{"formula": "CsSrNbS4", "sg": "#11", "xc": "HSE06", "computed band-gap energy [eV]": 3.11}
{"formula": "BaAg2SiSe2S2", "sg": "#5", "xc": "r²SCAN+rVV10", "elastic shear modulus [GPa]": 18.5, "Young's modulus E [GPa]": 49.1, "Poisson's ratio ν": 0.33, "theoretical density [g cm⁻³]": 5.17, "B [GPa]": 43.5, "universal anisotropy index (5G_V/G_R + K_V/K_R − 6)": 0.63}
{"formula": "Y2Ni4GeSi3", "sg": "#115", "xc": "r2SCAN", "density of states at the Fermi level [per eV per atom]": 0.48}
{"formula": "Ag5Zn", "sg": "#8", "xc": "r2SCAN", "atomic volume [Å^3/atom]": 16.8}
{"formula": "barium carbonate", "sg": "#160", "xc": "r2SCAN", "bulk modulus B_0 [GPa]": 47, "experimental value": "BaCO3 (Pnma): bulk modulus 48 GPa (powder, high-pressure X-ray diffraction)"}
{"formula": "YPt5Sb", "sg": "#123", "xc": "HSE06", "computed band gap with SOC [eV]": 0.00}
{"formula": "Sr2RhTiO6", "sg": "Fm-3m", "xc": "r2SCAN", "mean net atomic charge of Sr from Bader analysis [e]": 1.64, "mean net atomic charge of Rh from Bader analysis [e]": 1.66, "mean net atomic charge of Ti from Bader analysis [e]": 2.30, "mean net atomic charge of O from Bader analysis [e]": -1.21}
{"formula": "CsPbGaF6", "sg": "#149", "xc": "r2SCAN", "average volume of cesium atoms by Bader partitioning [Å^3]": 38.4, "average volume of lead atoms by Bader partitioning [Å^3]": 23.8, "average volume of gallium atoms by Bader partitioning [Å^3]": 6.5, "average volume of fluorine atoms by Bader partitioning [Å^3]": 16.9}
{"formula": "Nb2CuGa", "sg": "#123", "xc": "r2SCAN", "average volume of niobium atoms by Bader partitioning [Å^3]": 15.5, "average volume of copper atoms by Bader partitioning [Å^3]": 14.8, "average volume of gallium atoms by Bader partitioning [Å^3]": 16.5}
{"formula": "FePS", "sg": "P2/m", "xc": "r2SCAN", "absorptive part of the interband relative permittivity at 3 eV": 25, "absorptive part of the interband relative permittivity at 5 eV": 12}
{"formula": "C17H16ClNO2", "sg": "#2", "xc": "HSE06", "computed band-gap energy [eV]": 3.63}
{"formula": "La6As2Se3S", "sg": "#12", "xc": "r²SCAN+rVV10", "E_F-referenced center of mass of the occupied As 4p partial DOS [eV]": -2.68, "4p-projected electron count per Se site in the occupied bands": 4.5, "E_F-referenced center of mass of the occupied Se 4p partial DOS [eV]": -4.28, "3p-projected electron count per S site in the occupied bands": 4.5, "E_F-referenced center of mass of the occupied S 3p partial DOS [eV]": -4.65}
{"formula": "Zr2NiZn16", "sg": "#160", "xc": "r2SCAN", "average volume of zirconium atoms by Bader partitioning [Å^3]": 16.6, "average volume of nickel atoms by Bader partitioning [Å^3]": 14.1, "average volume of zinc atoms by Bader partitioning [Å^3]": 14.2}
{"formula": "Cs2PuSe2Cl2", "sg": "I4/mmm", "xc": "r²SCAN+rVV10", "μ_0M [T]": 0.18, "DOS spin polarization at E_F [%]": 96}
{"formula": "Hf2TaNb5", "sg": "I4/mmm", "xc": "r2SCAN", "Hf 5d partial density of states at the Fermi level per eV per Hf atom": 1.22, "Ta 5d partial density of states at the Fermi level per eV per Ta atom": 1.00, "Nb 4d partial density of states at the Fermi level per eV per Nb atom": 1.26}
{"formula": "ThTa2O7", "sg": "C2/m", "xc": "r2SCAN", "Pugh's ratio B/G": 3.24, "speed of sound (longitudinal) [km/s]": 5.32, "S-wave velocity V_S [km/s]": 2.49, "average acoustic velocity [km/s]": 2.80, "Debye temperature [K]": 359, "lower limit of lattice thermal conductivity [W m⁻¹ K⁻¹]": 1.1}